[PBE+D3(BJ)] NaSbSeTe (Pmn2₁, orthorhombic): lattice constant a = 4.237 Å, lattice constant b = 12.44 Å, lattice constant c = 4.246 Å, density = 5.214 g/cm³, mean distance to the nearest neighbour = 2.771 Å, mean spacing of the layers = 12.44 Å
[PBE] TaNbW2S8, I substituting for S (next to 1 Nb, 1 Ta and 1 W) in a sheet, 1 in 24: density of states within about 0.4 eV of the Fermi level = 0.379 states/eV per atom
[HSE06@PBE] MgGeN₂ (P3m1, trigonal), (112̄0) facet, 4.9 Å thick: ionization potential = 6.08 eV
[PBE] PtIrGe₂ (Pmc2₁, orthorhombic), (010) facet, 12.5 Å thick: mean distance to the nearest neighbour = 2.464 Å, distance between the film's outermost nuclei = 11.07 Å, shortest distance between two atoms = 2.430 Å
[r²SCAN] Al₂GaAs₃ (Imm2, orthorhombic), (010) facet, 18.1 Å thick: ionization potential = 5.45 eV
[PW91] c-BN: volume = 5.9 Å³ per atom [experiment: volume = 5.91 Å³/atom (diffraction)]
[PBE0@PBE] MgSr₂B₂O₆ (C2/m, monoclinic), (100) facet, 11.8 Å thick: computed smallest direct gap = 5.583 eV [experiment: bulk MgSr2B2O6 (C2/m): optical gap = 7.21 eV (single crystal, UV cut-off edge in transmission)]
[PBEsol] 2H-SiC (P6₃mc, hexagonal), (112̄0) facet, slab thickness 4.6 Å, H-passivated: ionization potential = 5.47 eV
[RPBE+D3] GaSb, point defect Te(Sb), 1 out of 16 (remark: doubtful: it includes the strain energy of another functional's geometry): substitution energy = 0.18 eV
[PBE+D3] α-cristobalite SiO₂, point defect Ga(Si), 1 out of 8 (remark: doubtful: it includes the strain energy of another functional's geometry): substitution energy = 5.35 eV
[r²SCAN+rVV10] ε-Ti₂N, (001) facet, 6.0 Å thick (remark: doubtful: it includes the strain energy of another functional's geometry): surface energy = 3.14 J/m²
[PBEsol] CdMgO₂ (P4̄m2, tetragonal): energy of mixing from CdO and MgO in the F-43m structure = 0.846 meV/atom
[LDA] Bi₆Te₆Se₂S, 2D form: ionization potential = 5.69 eV
[HSE06] PbSnS2 (C2/m), (100) surface, 20.6 Å film: electron affinity = 3.57 eV
[PBEsol] HfC (Immm, orthorhombic): density of states within about 0.4 eV of the Fermi level = 0.148 states/eV per atom, Drude plasma energy (mean over directions) = 3.528 eV, resistivity times mean free path, ρλ (mean over directions) = 27.17 10⁻¹⁶ Ω m²
[optB88-vdW] WNbSe₂Te₂ (P3m1, trigonal), point defect I(Te) (next to 3 Nb), 1 out of 8: density of states within about 0.4 eV of the Fermi level = 0.331 states/eV per atom